1. monoclinic GaAlO3, (100) surface, 5.8 Å film: HSE06@PBE E_vac − E_CBM 3.25 eV
2. cubic LaAlO3 (Pm-3m): PBEsol electron band mass 0.52 mₑ
3. ordered Ge0.5Si0.5C (P-6m2), neutral Ge monovacancy (VGe), 36-atom cell, from the pure elements: MACE-MPA-0 (machine-learned potential) (remark: doubtful: it includes the strain energy of another functional's geometry) E_f 5.35 eV
4. ordered PtGe0.5Si0.5 (P2_1/c), (001) surface, 7.3 Å film: r2SCAN+rVV10 work function Φ 4.94 eV
5. ordered In0.2Ga0.8P0.6As0.4 (Cm), (010) surface, 4.0 Å film: HSE06@PBE theoretical smallest direct gap 2.536 eV
6. MoNiSi (F-43m), (110) surface, 4.0 Å film: PET-OMat-S (machine-learned potential) surface formation energy 1.65 J/m^2
7. YSc2In2N5 (I4mm): PET-OMat-S (machine-learned potential) ΔE_f -0.98 eV per atom
8. zinc blende ZnS (F-43m), neutral Zn interstitial, 32-atom cell, S-rich: PET-OMat-S (machine-learned potential) E_f 5.27 eV
9. ordered W0.5Mo0.5O3 (Pm), sheet, 2 layers: PBE0@PBE theoretical bandgap energy 3.02 eV
10. Mo6C5 (C2/m), (110) surface, 4.4 Å film: PBE work function Φ 3.94 eV
11. W2MoS3Se3 (Cm): PBE+D3(BJ) a-axis length 12.59 Å, unit cell dimension b 3.220 Å, c-axis lattice parameter 9.642 Å, mass per unit volume 7.911 g cm⁻³, mean nearest-neighbour (NN) spacing 2.442 Å, angle β between the conventional lattice vectors a and c 121.2 °
12. Mg6Cu16Si7-type Mn6Ni16Ge7: vdW-DF2 (remark: doubtful: the average over energy may be far from the value at the Fermi level itself, and can even change the other way) spin polarisation in the vicinity of the Fermi level -14.34 %
13. CaSi2, (11-20) film, about 10 Å thick: PBE theoretical bandgap energy 0.00 eV
14. TiCrC2 (R-3m), neutral Cr monovacancy (VCr), 28-atom cell, from the pure elements: LDA (remark: doubtful: it includes the strain energy of another functional's geometry) E_f 5.20 eV
15. metallic silver (R-3m), (0001) surface, 7.1 Å film: SCC-DFTB (tight binding) density of states N(E) averaged over approximately E_F ± 0.2 eV 0.369 states/eV per atom
16. TaCoSb (F-43m): r²SCAN (remark: doubtful) density of states N(E) averaged over approximately E_F ± 0.4 eV 0.962 states/eV per atom
17. GaAl4P3As2 (Cm): B3LYP theoretical largest spacing between adjacent energy levels near the Fermi level 2.799 eV, theoretical ε(lowest unoccupied) − ε(highest occupied) 2.799 eV
18. Hf3TiN4 (R-3m), C substituting for N (next to 6 Hf), 6.25% C: optB88-vdW density of states N(E) averaged over approximately E_F ± 0.4 eV 0.327 states/eV per atom
19. ScInN2 (P4/mmm), (110) surface, 11.4 Å film: PBEsol valence band maximum below the vacuum level 3.85 eV
20. ordered W0.5Mo0.5S0.5Te1.5 (P3m1), neutral interstitial Te (Te_i), 24-atom cell, from the pure elements: r²SCAN (remark: doubtful: it includes the strain energy of another functional's geometry) E_f 4.48 eV
21. ordered Sn0.5Si0.5O2 (P2): r2SCAN+rVV10 electron band mass 0.47 mₑ
22. PdNiAu2 (P4/mmm), (110) surface, 6.2 Å film: EAM (force field) surface formation energy 1.31 J/m^2
23. Ga2AlPAs2 (Pm): rev-vdW-DF2 theoretical largest spacing between adjacent energy levels near the Fermi level 1.055 eV, theoretical ε(lowest unoccupied) − ε(highest occupied) 1.055 eV
24. ordered Hf0.5Zr0.5O2 (P2_1/m), (010) surface, 3.6 Å film: HSE06@PBE valence band maximum below the vacuum level 7.26 eV
25. InBi (P63/mmc): PBE+D3(BJ) density of states N(E) averaged over approximately E_F ± 0.2 eV 0.593 states/eV per atom
26. NbNi3 (Pmmn): MACE-MPA-0 (machine-learned potential) ΔE_f -0.30 eV per atom [experimental value: formation enthalpy = -130 kJ/mol (give or take 0.049, by calorimetry)]
27. Ga3PAs2 (Cm), Cd at the Ga position (CdGa) (site 3 of 4), 5.56% Cd: PBEsol theoretical largest spacing between adjacent energy levels near the Fermi level 0.592 eV, theoretical ε(lowest unoccupied) − ε(highest occupied) 0.000 eV
28. rubidium hexafluorostannate(IV) (P-3m1): r²SCAN (remark: doubtful) c-axis lattice parameter 4.766 Å
29. LiHg (R-3m), neutral Hg vacancy, 32-atom cell, Li-rich: PBE+D3 (remark: doubtful: it includes the strain energy of another functional's geometry) E_f 0.16 eV
30. diantimony trisulfide (R-3m), Se at the S position (SeS) (3-fold site), 1 in 21: PET-OMat-S+D3(BJ) (machine-learned potential) substitutional energy 0.09 eV
31. NaAlAsI (Fmmm): PET-OMAD-S (machine-learned potential) (remark: without LO-TO splitting) top zone-centre optical mode 377 1/cm
32. GeBiInTe4 (R3m), sheet, 1 layer: optB88-vdW (remark: doubtful) valence band maximum below the vacuum level 5.47 eV